DFT-LDA run on ordered Cd0.5Hg0.5Se (No. 156) finished: volume = 27.9 Å³/atom
DFT (PBEsol) run on rock-salt ScSe (Fm-3m) finished: bulk modulus = 92 GPa
DFT-LDA run on GaIn3O6 (Cm), +2.4% biaxial strain in the (001) plane, other dimensions held (remark: doubtful) finished: hole mass (harmonic mean over directions) = 1.849 m_e
PBE+U run on EuSc2PdSi3 (europium scandium palladium silicide) (No. 62) finished: volume = 19.3 Å³/atom
MACE-MPA-0 (machine-learned potential) run on Ni2Si (P-62m) finished: formation energy = -0.55 eV/atom; vs expt.: Ni2Si (anti-PbCl2 type, low-temperature form, Pnma): formation enthalpy = -132 kJ/mol (298 K)
SevenNet-0 (machine-learned potential) run on V4GaS8 (F-43m) finished: volume = 17.8 Å³/atom; vs expt.: volume = 17.34 Å³/atom (diffraction)
PET-OMat-S (machine-learned potential) run on Fe2CuPt3Ni2 intermetallic (No. 47) (remark: not the ground state) finished: volume = 13.2 Å³/atom
DFT (PBE) run on SrLaFe2O6 (strontium lanthanum iron oxide) (No. 123), no spin finished: density of states within about 0.2 eV of the Fermi level = 1.493 states/eV per atom, energy relative to the ferromagnetic start = 977.3 meV per Fe atom
PBE+D3(BJ) run on LiInF4 (R-3m) finished: mean electron effective mass = 0.58 m_e
PET-OMAD-S (machine-learned potential) run on CsTlCl3 (cesium thallium chloride) (No. 225), +2% uniaxial strain along [111] finished: energy relative to the unstrained cell = 0.126 meV/atom, uniaxial stress, positive in tension = 0.042 GPa
DFT (PBE) run on In2GaSb2P (Cm) (remark: doubtful) finished: elastic Debye temperature = 234.9 K
EAM (force field) run on TiNi15Al4 (P4/mmm), +1.5% biaxial strain in the (110) plane finished: volume = 12.4 Å³/atom
DFT (PBEsol) run on AuIn2 intermetallic (No. 164) finished: lowest optical phonon at the zone centre (negative if imaginary) = 65.86 cm⁻¹
MACE-MPA-0 (machine-learned potential) run on PtPdGeSi (No. 6), -3.6% uniaxial strain along [001] finished: energy relative to the unstrained cell = 10.36 meV/atom, uniaxial stress, positive in tension = -6.036 GPa
HSE06 hybrid DFT run on TiBaO2S (No. 6), -1.6% uniaxial strain along [010] finished: calculated smallest direct gap = 2.793 eV
DFT (PBE) run on Sr3HfTi2O9 (strontium hafnium titanium oxide) (No. 123) (remark: doubtful) finished: hole mass (harmonic mean over directions) = 1.882 m_e
r2SCAN meta-GGA run on ordered K0.5Na0.5H2N (No. 6) finished: lattice constant a = 4.612 Å, lattice constant b = 3.623 Å, lattice constant c = 5.887 Å, density = 1.612 g/cm³, mean distance to the nearest neighbour = 1.397 Å, β of the conventional cell = 99.64 °
r2SCAN meta-GGA run on ordered W0.5Mo0.5S2, two-dimensional crystal, +0.75% uniaxial strain in its plane, at right angles to a shortest lattice vector finished: calculated smallest direct gap = 1.785 eV
DFT (PBEsol) run on Fe6CoPt5 intermetallic (No. 123) finished: volume = 13.0 Å³/atom
DFT (PBEsol) run on Pb2ZrSnO6 (lead zirconium tin oxide) (No. 99) finished: formation energy = -2.03 eV/atom
DFT (PBEsol) run on wurtzite GaN (P63mc), +1.5% biaxial strain in the (0001) plane, other dimensions held finished: lowest optical phonon at the zone centre (negative if imaginary) = 139.7 cm⁻¹, mean electronic relative permittivity = 6.010, long-wavelength refractive index (mean over directions) = 2.452; vs expt.: unstrained GaN (P63mc): electronic permittivity = 5.3, refractive index = 2.29 (300 K, infrared)
MEAM (force field) run on Fe2Ni intermetallic (No. 164) finished: energy relative to the I4/mmm structure = 53.19 meV/atom
DFT (PBE) run on MnFePtNi intermetallic (No. 47), +0.5% biaxial strain in the (001) plane finished: longest distance from Ni to its first shell of neighbours = 2.675 Å, strain normal to the (001) plane = -0.617 %
DFT (PBE) run on 6H-SiC (No. 186), -0.8% biaxial strain in the (0001) plane finished: lattice constant a = 3.075 Å, lattice constant c = 15.23 Å, density = 3.202 g/cm³, mean distance to the nearest neighbour = 1.887 Å, shortest distance from C to its first shell of neighbours = 1.886 Å, longest distance from C to its first shell of neighbours = 1.905 Å; vs expt.: unstrained SiC (6H, P63mc): density = 3.21 g/cm³ (calculated from cell, X-ray); unstrained SiC (hexagonal, P63mc): a = 3.081, c = 15.1 Å (long-period hexagonal polytype, not 2H wurtzite)